Computed values

According to SevenNet-l3i5 (machine-learned potential), Pt3Ni5Ge3Si5 (space group Pm) (+1.5% biaxial strain in the (001) plane, other dimensions held) has an E$_{strain}$ of 6.575 meV atom⁻¹ and a half-trace of the in-plane stress tensor (compression negative) of 4.879 GPa.

According to PBE+D3, ordered AlSe$_{0.75}$S$_{0.25}$ (space group P3m1) has a computed energy band gap of 1.18 eV.

At the rigid-ion Morse (force field) level, ordered Sr$_{0.5}$Ca$_{0.5}$TiO$_{3}$ (space group Imm2) shows an atomic volume of 11.7 Å³ per atom.

At the revPBE level, TaAl (space group P4/mmm) shows a lowest Γ-point phonon frequency excluding acoustic modes (imaginary reported as negative) of 210.6 cm^-1.

When WP2 (Cmc21) is measured, a = 3.168, b = 11.165, c = 4.975 Å (295 K, X-ray diffraction, on the paper's own axes) and the density is 9.17 g/cm³ (MoP2 type). At the DFT-PBEsol level, β-tungsten diphosphide shows a cell parameter a of 3.152 Å, a unit-cell parameter b of 11.14 Å, a length of lattice vector c of 4.960 Å, a crystallographic density D$_{x}$ of 9.372 g cm⁻³, an average nearest-neighbor distance of 2.268 Å and a shortest W nearest-neighbour distance of 2.475 Å.

At the DFT-r2SCAN level, Cs$_{2}$LiInCl$_{6}$ (space group R-3m) (-1.6% (0001) biaxial strain) shows a strain perpendicular to the (0001) plane of 0.767 %.

According to DFT-PBEsol, KZnAs (space group P63/mmc) has a CBM effective mass of 0.05 m₀.

According to SevenNet-l3i5 (machine-learned potential), Zr$_{4}$Al$_{3}$C$_{6}$ (space group P6$_{3}$/mmc) (at 2.5 gigapascals) has an atomic volume of 12.3 Å³ per atom.

At the DFT-PBEsol level, ordered W$_{0.75}$Mo$_{0.25}$O$_{3}$ (space group P4mm) (at 4 gigapascals) shows a cell parameter a of 7.455 Å, a length of lattice vector c of 3.906 Å, a crystallographic density D$_{x}$ of 6.421 g cm⁻³, a first-shell Mo bond distance (max.) of 1.880 Å and a volume strain ε$_{V}$ of -2.395 %.

According to MACE-MPA-0 (machine-learned potential), AgCuIn$_{4}$ (space group I422) has an elastic constant C$_{44}$ of 8.37 GPa.

In the lab, unstrained PbTiO3 (P4mm) shows an electronic permittivity of 6.25 and a refractive index of 2.668 (ceramic, at 633 nm, 300 K, ellipsometry). According to DFT-PBEsol, macedonite (lead(II) titanate) (-0.8% (001) biaxial strain) has a lowest Γ-point phonon frequency excluding acoustic modes (imaginary reported as negative) of 96.65 cm^-1, an average electronic part of the relative permittivity of 6.979, a long-wavelength index of refraction (isotropic average) of 2.642 and a birefringence n$_{∥}$ − n$_{⊥}$ relative to the optic axis of -0.109.

According to PBE+rVV10L, a nanosheet of SnSSe has a computed smallest direct gap of 1.357 eV.

At the rev-vdW-DF2 level, PbSn$_{5}$O$_{6}$ (space group P4mm) shows a hole effective mass (harmonic mean over directions) of 1.818 m₀.

According to PET-OMat-S (machine-learned potential), FeGa2S4 (space group P-42m) (remark: not the ground state) has a lowest Γ-point phonon frequency excluding acoustic modes (imaginary reported as negative) of 94.89 cm^-1.

According to MACE-MPA-0 (machine-learned potential), Mg3Sb2As2P2 (space group Cmm2) (+0.5% uniaxial strain along [010]) has an atomic volume of 27.0 Å³ per atom.

At the DFT-PBEsol level, Ba$_{2}$NiMoSe$_{6}$ (space group Fm-3m) (at 3 gigapascals) (remark: doubtful) shows a spin polarization ratio near the Fermi energy of 18.02 % and a maximum spin magnetic moment on a single atom of 0.767 Bohr magnetons.